First-principles data

With r2SCAN+rVV10 with HSE06 band edges, we obtain for I-42d CdGeAs2(110) on P63/mmc InSe(0001) a valence-band offset (film minus the substrate) of 0.601 eV and a conduction-band offset (film minus the substrate) of -0.0668 eV. With r2SCAN+rVV10, we obtain for the β-Mg2Si(110)/cubic GaSb(110) interface a work of separation (WoS) of 1.47 J m-2, a smallest cross-interface atomic separation of 2.49 Å and a dipole-induced potential shift at the interface of -0.618 eV. With r2SCAN+rVV10, we obtain for the rhombohedral NiS(11-20)/trigonal SiO2(01-11) interface a smallest cross-interface atomic separation of 1.63 Å. Calculations on cubic Li2S(111) covered by face-centered cubic Ag(100) with r2SCAN+rVV10 with HSE06 band edges (remark: this method failed a lab check: a barrier's change between two metals on one substrate) yield an E_c − E_F at the interface of 1.92 eV and an E_F − E_v at the interface of 2.40 eV. Calculations on Hf5 N1 Si3 (P63/mcm, No. 193) with DFT-PBEsol yield a crystallographic density D_x of 11.50 g/cm³, an energy relative to the most stable decomposition products of -21 meV atom⁻¹ and a total DOS at the Fermi energy of 0.31 per eV per atom. Calculations on cubic GaAs(100) on top of tetragonal Bi2OS2(001) with r2SCAN+rVV10 with HSE06 band edges yield a valence-band offset (film minus the substrate) of 1.30 eV and a conduction-band offset (film minus the substrate) of 1.67 eV. With r2SCAN+rVV10, we obtain for the zinc-blende ZnTe(100)/cubic PbSe(100) interface, lattice match 2 a work of separation (WoS) of 0.597 J m-2, a smallest cross-interface atomic separation of 2.48 Å and a dipole-induced potential shift at the interface of 0.683 eV. With HSE06+SOC, we obtain for Si0.125Ge0.75Sn0.125/Si on Si0.71875Ge0.28125(001) a conduction-band offset (second layer minus the first layer) of -0.410 eV, a valence-band offset (first layer minus the second layer) of 1.04 eV, a calculated bandgap of the first layer of 0.312 eV and a calculated bandgap of the second layer of 0.940 eV. With r2SCAN+rVV10 with HSE06 band edges, we obtain for cubic CdS(110) on top of orthorhombic ScAlO3(001), lattice match 2 a valence-band offset (film minus the substrate) of 1.26 eV and a conduction-band offset (film minus the substrate) of -3.17 eV. Calculations on rhombohedral InF3(10-14) covered by cubic V3Sn(100) with r2SCAN+rVV10 with HSE06 band edges (remark: this method failed a lab check: a barrier's change between two metals on one substrate) yield an E_c − E_F at the interface of 0.626 eV and an E_F − E_v at the interface of 5.81 eV. With r2SCAN+rVV10, we obtain for the B1 NaI(100)/cubic KBr(100) interface, lattice match 2 a work of separation (WoS) of 0.158 J m-2, a smallest cross-interface atomic separation of 3.11 Å and a dipole-induced potential shift at the interface of 0.495 eV. With r2SCAN+rVV10, we obtain for the rhombohedral PdCoO2(0001)/hexagonal Ti2AlC(0001) interface, lattice match 2 a work of separation (WoS) of 6.83 J m-2, a smallest cross-interface atomic separation of 1.90 Å and a ΔΦ (film relative to the substrate) of 3.17 eV. Calculations on F-43m GaAs(110) on P21/c Ba3As14(010), fit 2 with r2SCAN+rVV10 yield a work of separation (WoS) of 0.621 J m-2, a smallest cross-interface atomic separation of 2.53 Å and a dipole-induced potential shift at the interface of 0.572 eV. Calculations on the cubic Ar(100)/rhombohedral BaSnF6(10-10) interface with r2SCAN+rVV10 yield a work of separation (WoS) of 0.0952 J m-2, a smallest cross-interface atomic separation of 3.07 Å and a dipole-induced potential shift at the interface of -0.191 eV. Calculations on the orthorhombic MoO3(100)/rhombohedral Al2O3(11-23) interface with r2SCAN+rVV10 yield a work of separation (WoS) of 0.797 J m-2, a smallest cross-interface atomic separation of 1.83 Å and a dipole-induced potential shift at the interface of 0.586 eV. Calculations on Ni2SiO4 (Fd-3m) with DFT-r2SCAN yield a maximum on-site magnetic moment of 1.66 μ_B, a saturation magnetization of 0.00 T and a ferromagnetic stabilization energy relative to the lowest competing magnetic order of -3 meV per magnetic atom. Measurements on Ni2SiO4 (Pnma) find an ordered moment of 2.03 μB (for Ni, 2 K, neutron powder diffraction).